DFT results

r²SCAN gives Rh2SbSc (#225) a calculated electronic band gap of 0.0 eV.

HSE predicts that P4PdPt (#14) has a calculated electronic band gap of 0.7 eV.

r²SCAN gives Ba2Cd2OS3 (#26) a calculated electronic band gap of 2.2 eV.

HSE gives La2Cu2O2SeS (P4mm) a calculated electronic band gap of 2.8 eV.

HSE predicts that ordered K0.5Na0.5TaO3 (#146) has a calculated electronic band gap of 3.8 eV.

HSE predicts that RhScTe (#216) has a calculated electronic band gap of 1.0 eV.

DD-r²SCANH with spin-orbit coupling predicts that CsBa2Ta3O10 (P4/mmm) has a calculated electronic band gap of 4.4 eV.

HSE gives GeMgSr (#62) a calculated electronic band gap of 0.4 eV.

rev-vdW-DF2 predicts that lead bromide chloride (#156) has a calculated electronic band gap of 2.5 eV.

r²SCAN predicts that AcBiO2Se (#107) has a calculated electronic band gap of 1.5 eV.

r²SCAN+rVV10 gives CaTl2Bi2Se2 (R-3m) a calculated electronic band gap of 0.1 eV.

r²SCAN+D4 gives lanthanum sulfochloride (#129) a calculated electronic band gap of 3.2 eV.

r²SCAN predicts that CsScO2 (I-42d) has a calculated electronic band gap of 4.5 eV.

DD-r²SCANH with spin-orbit coupling gives thallium aluminum molybdate (#164) a calculated electronic band gap of 6.3 eV.

HSE predicts that diiron triselenide (#9) has a calculated electronic band gap of 1.6 eV.

HSE predicts that ZnGeSbP (Cc) has a calculated electronic band gap of 1.2 eV.

r²SCAN predicts that Ga2O6SrTh (#146) has a calculated electronic band gap of 4.3 eV.

r²SCAN predicts that BCIn2Ti4 (#164) has a calculated electronic band gap of 0.0 eV.

r²SCAN+D4 gives stishovite (silicon(IV) oxide) a calculated electronic band gap of 6.6 eV. Measurements on it find an optical gap of 8.75 eV (single crystal, 290 K, optical absorption threshold).

HSE06 with spin-orbit coupling gives CdCu2Se4Ti (#121) a calculated electronic band gap of 1.5 eV.

HSE predicts that F6GeTi (#148) has a calculated electronic band gap of 3.9 eV.

HSE gives GaK2NbS4 (#121) a calculated electronic band gap of 1.9 eV.

DD-r²SCANH with spin-orbit coupling gives stannic selenide (#137) a calculated electronic band gap of 1.2 eV. As measured, SnSe2 (CdI2 type, P-3m1) has a band gap of 1.03 eV (single crystal, 77 K, indirect, forbidden transitions, phonon energy ignored, optical absorption edge).

HSE predicts that AsCa2LiO (#46) has a calculated electronic band gap of 1.8 eV.

r²SCAN gives B2BaRhRu (#119) a calculated electronic band gap of 0.0 eV.

r²SCAN predicts that B2BeCaO5 (#14) has a calculated electronic band gap of 6.5 eV.

HSE gives BNaO4Zr (#62) a calculated electronic band gap of 5.5 eV.

r²SCAN predicts that Hg2SrTl2 (#139) has a calculated electronic band gap of 0.0 eV.

HSE gives AsKMn2Se (#107) a calculated electronic band gap of 1.6 eV.

HSE gives Tl3MoO4(HTeO3)·2H2O (#2) a calculated electronic band gap of 3.5 eV.

HSE predicts that CuNbCl6 (R3) has a calculated electronic band gap of 1.8 eV.

r²SCAN+rVV10 predicts that LiMgSb (#186) has a calculated electronic band gap of 1.4 eV.